DFT results

When theta-Al2O3 is calculated with DFT-r2SCAN, the atomic volume is 9.4 A^3/atom. As measured, it has a volume of 9.37 Å³/atom (diffraction).

When PtMnSi (P-62m, hexagonal) is calculated with DFT-r2SCAN, the atomic volume is 14.5 A^3/atom.

When Zn2GeO3 (P21/c, monoclinic) is calculated with DFT-r2SCAN, the atomic volume is 13.3 A^3/atom.

When YFe2B2 (I4/mmm) is calculated with DFT-r2SCAN, the atomic volume is 11.9 A^3/atom.